{"formula": "Mg3Si2GeN6", "sg": "P31m, trigonal", "xc": "MACE-MPA-0 (machine-learned potential)", "remark": "without LO-TO splitting", "highest zone-center phonon frequency [cm-1]": 974}
{"formula": "WMoSe4", "sg": "P-6m2", "xc": "rev-vdW-DF2", "remark": "without LO-TO splitting", "highest zone-center phonon frequency [cm-1]": 343}
{"formula": "MgCdNF", "sg": "P3m1, trigonal", "case": "pressure: 6 GPa", "xc": "DFT (PBEsol)", "remark": "without LO-TO splitting", "highest zone-center phonon frequency [cm-1]": 581}
{"formula": "Ti2VC3", "sg": "I4/mmm", "xc": "MACE-MPA-0 (machine-learned potential)", "remark": "without LO-TO splitting", "highest zone-center phonon frequency [cm-1]": 640}
{"formula": "α-quartz GeO2", "xc": "DFT (PBE)", "remark": "without LO-TO splitting", "highest zone-center phonon frequency [cm-1]": 882, "measured": "highest zone-centre phonon 960 cm⁻¹ (Raman)"}
{"formula": "stishovite (SiO2)", "sg": "P42/mnm", "xc": "DFT (PBEsol)", "remark": "without LO-TO splitting", "highest zone-center phonon frequency [cm-1]": 926, "measured": "highest zone-centre phonon 967 cm⁻¹ (rutile (stishovite), Raman scattering)"}
{"formula": "AlCu", "sg": "P-6m2, hexagonal", "case": "(0001) in-plane biaxial strain of +1.6%", "xc": "DFT (LDA)", "remark": "without LO-TO splitting", "highest zone-center phonon frequency [cm-1]": 318}
{"formula": "PbSnO2", "sg": "P4mm", "xc": "PBE+D3", "remark": "without LO-TO splitting", "highest zone-center phonon frequency [cm-1]": 429}
{"formula": "4H-SiC", "case": "pressure: 15 GPa", "xc": "DFT (PBE)", "remark": "without LO-TO splitting", "highest zone-center phonon frequency [cm-1]": 956, "measured": "SiC (3-layer polytype, F-43m) at ambient pressure: highest zone-centre phonon 795 cm⁻¹ (Raman)"}
{"formula": "InGaSb2", "sg": "P3m1, trigonal", "case": "-3% biaxial strain in (10-10), no Poisson relaxation", "xc": "DFT (PBEsol)", "remark": "without LO-TO splitting", "highest zone-center phonon frequency [cm-1]": 220}
{"formula": "zinc-blende CuI", "xc": "DFT (PBEsol)", "remark": "without LO-TO splitting", "highest zone-center phonon frequency [cm-1]": 145, "measured": "highest zone-centre phonon 133 cm⁻¹ (single crystal, 80 K, Raman)"}
{"formula": "WS2", "case": "two-dimensional structure", "xc": "SevenNet-0+D3(BJ) (machine-learned potential)", "remark": "without LO-TO splitting", "highest zone-center phonon frequency [cm-1]": 413}